Computed values

## MoO8V2 in Cmm2, (001) plane strained biaxially by +2%, remaining dimensions unchanged
DFT-PBEsol results
lowest ω_opt(Γ) (< 0 if imaginary): -175.6 cm⁻¹

## C2TaTi in R3m
DFT-PBEsol results
ΔE_f: -0.61 eV atom⁻¹

## Al2Hf6Ni in P-62m
DFT-r2SCAN results
remark: without LO-TO splitting
highest optical phonon frequency at Γ: 321 cm⁻¹

## Sr2CrNbO6 in C2/m, +3% uniaxial strain along [010]
CAM-B3LYP results
remark: not the ground state
largest atomic spin magnetic moment: 2.566 μB
E(ε) − E(0): 9.191 meV per atom
axial stress under uniaxial loading (tensile positive): 7.974 GPa

## Ag2STe2Ti in Cmc21
DFT-r2SCAN results
remark: doubtful: a reported test of magnetic order or of stability may not show what is said of it
ΔE_f: -0.56 eV atom⁻¹

## L12 VNi3 in Pm-3m
SCAN+rVV10 results
V/N: 10.8 Å³ per atom
observed: VNi3 (I4/mmm): volume = 11.31 Å³/atom (diffraction)

## Li2RbSb2Sc in P-3m1
DFT-PBEsol results
single-crystal elastic constant C13: 11.83 GPa
single-crystal elastic constant C33: 41.15 GPa
single-crystal elastic constant C44: 14.99 GPa
ν_VRH: 0.221
polycrystalline longitudinal elastic wave velocity v_l: 3.701 km/s
polycrystalline transverse sound velocity: 2.215 km/s

## S3Si2 in R-3m
r²SCAN+rVV10 results
D_calc: 2.914 g/cm3
mean nearest-neighbor separation: 2.354 angstrom
lattice parameter a: 3.410 angstrom
lattice constant c: 25.86 angstrom
average of the 6 shortest interatomic distances from the Si site: 2.402 angstrom

## ordered Ga0.5Al0.5Bi in I-42d
DFT-PBEsol results
single-crystal elastic constant C44: 27.55 GPa
ν_VRH: 0.284
polycrystalline longitudinal elastic wave velocity v_l: 3.256 km/s
polycrystalline transverse sound velocity: 1.789 km/s
elastic-constant Debye temperature T_D: 187.2 K

## Sb2SiZn in I-42d, (100)-plane biaxial strain: +0.5%
optB88-vdW results
E(ε) − E(0): 0.328 meV per atom
average in-plane stress (tensile positive): 0.391 GPa

## ordered In0.25Ga0.75As0.75Sb0.25 in Pm, at the lattice parameters of InGa3P3Sb
DFT-HSE06 results
remark: without LO-TO splitting
highest optical phonon frequency at Γ: 282 cm⁻¹

## ordered In0.8Ga0.2As in Imm2
PET-OMat-S (machine-learned potential) results
ΔE_f: -0.25 eV atom⁻¹

## Au2CuTi in P4mm
MS-PBEl results
net magnetization: 0.24 μB per atom

## AlGaO3 in R3m, P = 2 GPa
r²SCAN+D3(BJ) results
remark: without LO-TO splitting
highest optical phonon frequency at Γ: 796 cm⁻¹

## Ga3N2Sb in Cmc21
DFT-PBEsol results
average κ_L at room temperature: 16.58 W/m-K
κ_l,avg (300 K, no isotope scattering): 17.01 W/m-K

## BiF6Ga in R-3, (11-20)-plane biaxial strain: +0.5%
DFT-HSE06 results
lattice constant c: 14.46 angstrom
D_calc: 4.898 g/cm3
mean nearest-neighbor separation: 1.943 angstrom
distance from bismuth to the closest atom in its first coordination shell: 2.266 angstrom
d_max from Bi to its first coordination shell: 2.267 angstrom
out-of-plane strain normal to (11-20): -0.036 %